First-principles data

With MACE-MPA-0 (machine-learned potential), we obtain for low-cristobalite AlPO4 (#20) a V/N of 16 A^3/atom. As measured, AlPO4 (P3121) has a volume of 12.89 Å³/atom (diffraction).

With GGA-PBEsol, we obtain for ilmenite SnZnO3 a V/N of 11 A^3/atom.

With GGA-PBE, we obtain for MnCoBaGe2 (#43) (remark: doubtful) a V/N of 21 A^3/atom.

Calculations on Sn3Si5GeC9 (#157) with LDA yield a V/N of 12 A^3/atom.

Calculations on Ti4ZrN5 (#87) with GGA-PBE yield a V/N of 10 A^3/atom.

With CHGNet 0.3.0 (machine-learned potential), we obtain for VScCa2O6 (#87) a V/N of 12 A^3/atom.

Calculations on GdN (Fm-3m) with SevenNet-0 (machine-learned potential) yield a V/N of 16 A^3/atom. As measured, it has a volume of 15.62 Å³/atom (diffraction).

Calculations on AlZnMn2 (#123) with GGA-PBE yield a V/N of 13 A^3/atom.

Calculations on CoMnV2Sb2 (#160) with PET-OMat-S (machine-learned potential) yield a V/N of 16 A^3/atom.

Calculations on NbTaLiNaO6 (#146) with SevenNet-0 (machine-learned potential) yield a V/N of 12 A^3/atom.

Calculations on VTiGe2 (#25) with GGA-PBE yield a V/N of 16 A^3/atom.

Calculations on rock-salt ZnO (Fm-3m) with MACE-MPA-0 (machine-learned potential) yield a V/N of 10 A^3/atom. Experimentally, ZnO (P63mc) has a volume of 11.90 Å³/atom (293 K, diffraction).

Calculations on GaAlIn2PAs3 (#25) with GGA-PBEsol yield a V/N of 25 A^3/atom.

With WC, we obtain for MgSn3O4 (P21/m) a V/N of 16 A^3/atom.

Calculations on ZrHfO4 (#65) with GGA-PBE yield a V/N of 13 A^3/atom.

With GGA-PBEsol, we obtain for Pt4MgAu (#6) a V/N of 15 A^3/atom.

With GGA-PBEsol, we obtain for Pd3Rb2Se4 (#70) a V/N of 26 A^3/atom.

With SevenNet-l3i5 (machine-learned potential), we obtain for K3NaSe2O6 (P-3) a V/N of 18 A^3/atom.

With r²SCAN, we obtain for chalcostibite CuSbS2 (#62) a V/N of 21 A^3/atom. In experiments on CuSbS2 (Pnma), the volume is 20.69 Å³/atom (diffraction).

Calculations on CsTlO (P-1) with GGA-PBEsol yield a V/N of 27 A^3/atom.

With GGA-PBEsol, we obtain for Sb3AlGa2P2As4 (#8) a V/N of 24 A^3/atom.

Calculations on YAl3P2N2 (Cm) with GGA-PBEsol yield a V/N of 16 A^3/atom.

With GGA-PBEsol, we obtain for Ni2Ti2GeSi (#31) a V/N of 13 A^3/atom.

With PET-OMat-S (machine-learned potential), we obtain for In2Al2BP5 (#8) a V/N of 21 A^3/atom.